Benchmark for RbCdF3 (Pm-3m)

Longitudinal speed of sound
- calculated, SevenNet-0 (machine-learned potential): 4.253 km/s
- calculated, RPBE: 3.982 km/s
- calculated, PBE: 4.29 km/s
- expt.: 4.387 km/s (perovskite (cubic), 298 K, Hill average from single-crystal constants, ultrasonic pulse)

C11
- calculated, SevenNet-0 (machine-learned potential): 98.91 GPa
- calculated, PBE: 102.1 GPa
- calculated, RPBE: 88.91 GPa
- expt.: 109.6 GPa

Lattice constant a
- calculated, PBE: 4.503 Å
- expt.: 4.398 Å
- expt.: 4.399 Å (cubic perovskite)

C12
- calculated, RPBE: 25.72 GPa
- calculated, SevenNet-0 (machine-learned potential): 31.6 GPa
- calculated, PBE: 31.37 GPa
- expt.: 37.3 GPa

Poisson's ratio
- calculated, RPBE: 0.327
- calculated, SevenNet-0 (machine-learned potential): 0.32
- calculated, PBE: 0.318
- expt.: 0.316 (cubic perovskite, 298 K, Hill average of single-crystal elastic constants, ultrasonic pulse)

C44
- calculated, PBE: 16.84 GPa
- calculated, SevenNet-0 (machine-learned potential): 16.64 GPa
- calculated, RPBE: 12.56 GPa
- expt.: 20.4 GPa